DFT results

Crystal; Symmetry; Case; Theory; Computed band gap [eV]; experiment
tetragonal CsLiZnTe₂; I-4m2; -; HSEsol; 2.43; -
chalcostibite CuSbS₂; Pnma; -; r2SCAN+rVV10; 0.41; band gap 1.5 eV (direct, p-type)
orthorhombic HfO₂; Pca2₁; -; r2SCANh; 5.86; HfO2 (phase not stated): band gap 6.0 eV (gate oxide)
cubic Ac₂MnPdO₆; Fm-3m; -; DFT-HSE06; 0.00; -
tetragonal Rb₂CuMnF₆; I4/mmm; -; r2SCAN+U; 0.53; -
tetragonal YBiO₂I₂; P4mm; -; DD-r2SCANH with spin-orbit coupling; 2.61; -
LiMg2AlS4; Pmn21; -; DFT-r2SCAN; 4.54; -
cubic perovskite SrFeO3; Pm-3m; -; r2SCAN+U; 0.00; SrFeO3 (Pm-3m): band gap 0.0 eV (film, ellipsometry)
tetragonal Li₄Cu₂Se₃; I-4m2; -; r2SCANh; 2.30; -
La3Au3Sb4; I-43d; -; TASK; 0.90; band gap 0.15 eV (polycrystal, optical reflectivity)
Pb2I3Cl; R3; -; DFT-PBE; 2.57; -
orthorhombic Ca₂FeGaO₅; Ima2; -; r2SCAN+rVV10; 1.25; -
PbW2O7; Fmm2; -; DFT-r2SCAN; 0.62; -
Cs2Cu3SnF12; R-3m; -; DFT-r2SCAN; 1.27; -
monoclinic Tl₂PtI₄Cl₂; P2₁/c; -; DFT-HSE06; 1.44; -
RbCuSe; Cmcm; -; DFT-HSE06; 2.64; -
MgZn4Te5; I-4; -; r2SCAN+rVV10; 2.06; -
monoclinic TaI₃Br; C2/m; -; DFT-HSE06; 1.18; -
cubic KAg₃HfS₄; P-43m; -; DFT-HSE06; 2.39; -
tetragonal Ba₂HfSnO₆; P4/mmm; -; DD-r2SCANH with spin-orbit coupling; 6.20; -
La2O2Te; I4/mmm; -; DFT-HSE06; 2.78; -
rhombohedral Hf₃Sn₂Se₈; R-3m; -; TASK; 0.88; -
orthorhombic HfSnO₄; Pnc2; -; r2SCANh; 4.71; -
tetragonal PdAu₂Zn₂; I4/mmm; no spin; DFT-r2SCAN; 0.00; -